Simulation summary

MoSSe, sheet, -1% biaxial strain in its plane by PBE0@PBE => calculated band-gap energy 2.8 eV
PbCdSeTe (space group R3m), at 2 GPa by DFT-HSE06 => calculated band-gap energy 0.4 eV
TiV3O6 (space group R3, #146), +1% biaxial strain parallel to (0001), zero out-of-plane strain by HSEsol => calculated band-gap energy 0.0 eV
Pb3CGe2 (space group I-4m2, #119) by DFT-PBEsol => calculated band-gap energy 0.0 eV
BaPbTi2O6 (space group Pmm2, #25) by GW (G0W0@PBE) => calculated band-gap energy 3.7 eV
ordered SnTe1.5S0.5 (space group Cm, #8), +3% biaxial strain parallel to (010), zero out-of-plane strain by rev-vdW-DF2 => calculated band-gap energy 0.0 eV
ScInGaN3 (space group P3m1, #156), +0.75% axial strain in the [1-100] direction by DFT-PBE => calculated band-gap energy 0.9 eV
SnSi2O6 (space group C2, #5), -2.4% equibiaxial strain in (001) by HSE06@PBE => calculated band-gap energy 5.1 eV
LiCuPbN2 (space group P-4m2, #115), at a pressure of 12 GPa by WC => calculated band-gap energy 0.0 eV
Sn3SiGe2O12 (space group P2, #3) by DFT-HSE06 => calculated band-gap energy 4.0 eV
Pb7SSe3Te3 (space group Cm, #8) by DFT-PBEsol => calculated band-gap energy 0.3 eV
ordered In0.375Al0.625N (space group P3m1, #156), [1-100]–[0001] shear strain: +2.25% by PBE0@PBE => calculated band-gap energy 2.1 eV
Li3BiO4 (space group Pmn21, #31) by DFT-r2SCAN => calculated band-gap energy 1.8 eV
CaGa2Si2O8 (space group P-3c1, #165) by PBEsol0 => calculated band-gap energy 6.3 eV
GaSn11 (space group Cm, #8), -1.6% equibiaxial strain in (001) by DFT-PBEsol => calculated band-gap energy 0.0 eV
Ga3PSb2 (space group P3m1) by SCAN => calculated band-gap energy 0.0 eV
NbAs (space group P63/mmc, #194) by HSEsol => calculated band-gap energy 0.0 eV [experimental value: NbAs (I41md): band gap = 0 eV (metallic, no gap)]
SrZrO3 (space group Imma, #74) by MS2 => calculated band-gap energy 3.8 eV
Ca2Zn5O7 (space group R3m, #160) by DFT-PBE => calculated band-gap energy 1.1 eV
V2Mo2O11 (space group R-3m, #166), -1% axial strain in the [0001] direction by PBE0 => calculated band-gap energy 2.4 eV
Cd6SSe5 (space group P3m1) by HSE06@PBE => calculated band-gap energy 1.5 eV
Sc2GaAlO6 (space group P-6m2), -1.5% biaxial strain in the (10-10) plane by DFT (LDA) => calculated band-gap energy 3.2 eV
Al2PAs (space group P-4m2), +2% uniaxial strain along [110], other dimensions held by r²SCAN+rVV10 => calculated band-gap energy 1.7 eV
PbZrO3 (space group Amm2, #38), +1.6% biaxial strain parallel to (001), zero out-of-plane strain by DFT-r2SCAN => calculated band-gap energy 3.1 eV
ScBN2 (space group R3m, #160) by HSE03 => calculated band-gap energy 3.4 eV
β-FeB (space group Pnma), +1.6% biaxial strain in the (001) plane, other dimensions held by DFT-PBEsol => calculated band-gap energy 0.0 eV [experimental value: unstrained FeB (Pnma): band gap = 0 eV (a metal, no gap)]
CdMnSe2 (space group Cm, #8) by DFT-PBEsol => calculated band-gap energy 0.9 eV
Li2Co3NbO8 (space group P63mc, #186), +1.2% axial strain in the [11-20] direction by DFT-PBE (remark: doubtful) => calculated band-gap energy 0.8 eV
tetragonal GeO2 by GW (G0W0@PBE) => calculated band-gap energy 3.1 eV [experimental value: band gap = 4.6 eV (rutile, single crystal, spectroscopic ellipsometry)]
HfZr2NbO8 (space group P-4m2, #115) by DFT (LDA) => calculated band-gap energy 0.0 eV
RbMgBi (space group P4/nmm) by PBE0 => calculated band-gap energy 1.5 eV
Hf3SnO8 (space group Amm2, #38), constrained to the Hf3TiO8 lattice by PBE0 => calculated band-gap energy 5.6 eV